Calculated properties

crystal & symmetry & case & method & remark & result & experiment \\
\hline
GeSiO₄ & #109 & - & MACE-MPA-0 (machine-learned potential) & - & ΔE_f -2.27 eV atom⁻¹ & - \\
δ-phase Y₄Zr₃O₁₂ (101̄1) surface & - & 9.6 Å thick film & DFT-LDA & - & calculated bandgap 3.55 eV & - \\
Y₂Hf₂Ir₃ (101̄1) surface & #166 & 11.7 Å thick film & GGA-PBEsol & - & DOS near E_F (about ±0.2 eV) 0.614 states/eV per atom & - \\
SrCaSi₄ (100) surface & #119 & 6.5 Å thick film & r2SCAN+SOC & - & work function φ 3.54 eV & - \\
ScPt₅Si & #123 & neutral Pt-on-Si antisite, 28-atom supercell & TM & - & DOS near E_F (about ±0.4 eV) 0.512 states/eV per atom & - \\
Mo4S7Te & P3m1 & - & r²SCAN & - & calculated HOMO-LUMO energy gap ΔE_HL 0.043 eV & - \\
Cd₂STe & #122 & neutral Te-on-S antisite, pure-element reservoirs, 40-atom supercell & HSE & - & defect formation enthalpy ΔH_f 0.45 eV & - \\
InAlAsSb (100) surface & #31 & 6.5 Å thick film & HSE12 & - & calculated minimum vertical band gap 1.952 eV & - \\
GdZnPO & R-3m & (11-20) surface, 5.8 Å film & GGA-PBEsol & - & ionization energy 4.21 eV & - \\
TaSi₂ & #153 & W dopant on a Si site, 1 out of 18 & r2SCAN+SOC & - & DOS near E_F (about ±0.4 eV) 0.311 states/eV per atom & - \\
β-As₂Te₃ & #166 & 2D form, 3-layer stack & MS2 & - & ionization energy 4.76 eV & - \\
Ba₂AuSi & #160 & - & HSE & - & DOS near E_F (about ±0.4 eV) 0.521 states/eV per atom & - \\
Sn2Ge5Si5 & P-4m2 & neutral Ge-on-Si antisite (next to 4 Sn), 48-atom cell & SCAN0 & - & calculated maximum bandgap in the neighbourhood of the Fermi energy 1.521 eV; calculated HOMO-LUMO energy gap ΔE_HL 1.521 eV & - \\
La₃ZrSb₅ & #193 & neutral vacant Sb site (8-fold site), 36-atom supercell & GGA-PBEsol & - & DOS near E_F (about ±0.4 eV) 0.394 states/eV per atom & - \\
BaZnGa & P63/mmc & Ca substituting for Ba, 1 in 8 & HSE & - & DOS near E_F (about ±0.4 eV) 0.703 states/eV per atom & - \\
La₈Ge₅Sb & #82 & neutral Sb-on-Ge antisite (site 2 of 2), pure-element reservoirs, 28-atom supercell & DFT-LDA & doubtful: it includes the strain energy of another functional's geometry & defect formation enthalpy ΔH_f -0.98 eV & - \\
Y₂PTe & #166 & As dopant on a P site, As doping level: 7.69% & r²SCAN & - & a-axis lattice constant 4.132 Å; c-axis length 21.13 Å; average bond length at the dopant site (6 nearest neighbors) 2.867 Å; relative change in volume per atom 0.310 % & - \\
YAgPd₄Bi₂ & #123 & - & DFT-LDA & - & calculated bandgap 0.00 eV & - \\
MgPd₉Cu₂ & #123 & Ag dopant on a Cu site, 1 out of 8 & r2SCAN+SOC & - & DOS near E_F (about ±0.4 eV) 0.850 states/eV per atom & - \\
RhTeBr & #11 & 2D form, 4-layer stack & HSE06+D3 & - & cleavage energy 0.28 J/m² & - \\
H₃CdSI₃ & #1 & - & r2SCAN+rVV10 & - & CBM effective mass 0.31 m₀ & - \\
A-La₂O₃ & - & - & MACE-MPA-0 (machine-learned potential) & - & cell volume per atom 16.5 Å³ per atom & La2O3 (Ia-3): volume 18.62 Å³/atom (diffraction) \\
LuPdSn & #157 & neutral vacant Pd site (next to 3 Lu and 6 Sn), 27-atom supercell & r²SCAN & - & mean outward relaxation of the nearest neighbours around the defect -0.047 Å; maximum change in position of a host atom 0.097 Å & - \\
MgBe₂N₂ & #164 & neutral vacant N site, pure-element reservoirs, 45-atom supercell & PET-OMat-S (machine-learned potential) & - & defect formation enthalpy ΔH_f 4.80 eV & - \\